Within r²SCAN, ZnO2 (I41/amd) is found to have a theoretical energy band gap of 0.00 eV. Experimentally, ZnO2 (Pa-3) has a band gap of 4.6 eV (nanostructure, optical absorption).

Within HSE06+D3(BJ), triclinic C$_{16}$H$_{16}$N$_2$Te$_4$ (No. 2) is found to have a theoretical energy band gap of 1.22 eV.

orthorhombic Hf$_3$Cr$_2$In$_3$ (No. 71) (FM state) was studied in vdW-DF-cx, where its theoretical energy band gap equals 0.00 eV.

trigonal ScZrTaO$_6$ (No. 163) was studied in DD-r2SCANH, where its theoretical energy band gap equals 5.56 eV.